Pb2MnHgO4 (P4/mmm) was studied in PBE, where its magnetization M equals 0.00 μB per atom.
Cr2PBr2I (Pmm2) (+3% shear strain between [100] and [001]) was studied in LDA, where its magnetization M equals 1.00 μB per atom.
Fe3PdN (Pm-3m) (+3% biaxial strain in the (001) plane, other dimensions held) was studied in PBEsol, where its magnetization M equals 1.65 μB per atom.
Within r²SCAN+rVV10, HfTi2VO8 (Imm2) is found to have a magnetization M of 0.08 μB per atom.
Mg3FeF8 (Cmmm) was studied in TPSS, where its magnetization M equals 0.33 μB per atom.
Within r²SCAN, Hg1 O6 Tl5 V1 (#163) is found to have a magnetization M of 0.00 μB per atom.
Al1 Cr1 Ru2 (#225) (at the lattice parameters of CrFe₂Al) was studied in PBEsol, where its magnetization M equals 0.19 μB per atom.
Experimentally, unstrained Mn2CoGe (F-43m) has a saturation moment per atom of 0.7475 μB (polycrystal, 5 K, SQUID). inverse Heusler Mn₂CoGe (#216) (-0.5% uniaxial strain parallel to [001]) was studied in PBEsol (remark: doubtful), where its magnetization M equals 0.75 μB per atom.
EuNiGe (P21/c) was studied in PBE+U, where its magnetization M equals 2.34 μB per atom.
B2 Co1 Fe1 (#31) (-1.5% uniaxial strain parallel to [010]) was studied in PBEsol, where its magnetization M equals 0.25 μB per atom.
Within r²SCAN, Bi1 Mn1 Na1 (#129) ((110) plane strained biaxially by -1.5%) is found to have a magnetization M of 0.00 μB per atom.
Within PBEsol, Mg1 O4 V2 (#63) is found to have a magnetization M of 0.47 μB per atom.
Measurements on Fe3Sn (P63/mmc) find a net moment of 1.7 μB/atom (at 2 K, by SQUID magnetometry, on a single crystal). Fe3Sn (Pm-3m) was studied in revTPSS, where its magnetization M equals 1.76 μB per atom.
nickelous carbonate (NiCO₃) (#167) ((0001)-layered antiferromagnetic order) was studied in PBEsol, where its magnetization M equals 0.00 μB per atom.
B1 C1 Fe1 (#186) ((11-20) plane strained biaxially by +1%) was studied in PBEsol, where its magnetization M equals 0.90 μB per atom.
manganese monotelluride (MnTe) (#194) ((0001) plane strained biaxially by -1.2%) was studied in PBE, where its magnetization M equals 0.95 μB per atom.
Li2 Mn1 O7 V2 (#63) was studied in r²SCAN, where its magnetization M equals 0.00 μB per atom.
O4 P1 V1 (#65) ((001) plane strained biaxially by +1.2%) was studied in PBEsol, where its magnetization M equals 0.00 μB per atom.
O3-lithium nickel dioxide (+3.6% (0001) biaxial strain, out-of-plane dimension fixed) was studied in PBE, where its magnetization M equals 0.25 μB per atom.
Within r²SCAN, O6 Pb1 Ru1 Sr2 (#87) is found to have a magnetization M of 0.25 μB per atom.
Cs2CrCl4 (I4/mmm) (+2% biaxial strain in the (001) plane) was studied in PBE, where its magnetization M equals 0.57 μB per atom.
Gd2 O1 Se1 (#166) was studied in PBEsol, where its magnetization M equals 0.00 μB per atom.
sodium iron arsenide (NaFeAs) (#129) was studied in r²SCAN, where its magnetization M equals 0.00 μB per atom.
Se4 V1 Zr1 (#7) ((001) plane strained biaxially by -3.6%) was studied in RPBE, where its magnetization M equals 0.18 μB per atom.
Within PBE, Co3 Fe5 Ni1 Pt1 (#38) ((001) plane strained biaxially by -1%) is found to have a magnetization M of 1.87 μB per atom.
Within r²SCAN, Cr3Te2O10 (P-1) is found to have a magnetization M of 0.40 μB per atom.
Experimentally, Al1 Fe2 Mn1 (Fm-3m) at ambient pressure has a saturation moment per atom of 0.295 μB (spontaneous magnetisation). Al1 Fe2 Mn1 (#139) (external pressure of 12 GPa) was studied in PBEsol, where its magnetization M equals 0.00 μB per atom.
Fe2 Pd1 Pt1 (#123) (-3% (100) biaxial strain, out-of-plane dimension fixed) was studied in PBE, where its magnetization M equals 1.59 μB per atom.
Within r²SCAN, Co2 Nb2 O9 Zn2 (#165) is found to have a magnetization M of 0.40 μB per atom.
Within r²SCAN, Na2 O8 V3 (#100) is found to have a magnetization M of 0.08 μB per atom.
Ag2 Mn1 Sn1 (#225) was studied in PBEsol, where its magnetization M equals 1.03 μB per atom.
Within r²SCAN, iron thiophosphate (FePS₃) (#12) (+2.4% (001) biaxial strain, out-of-plane dimension fixed) (remark: not the ground state) is found to have a magnetization M of 0.00 μB per atom.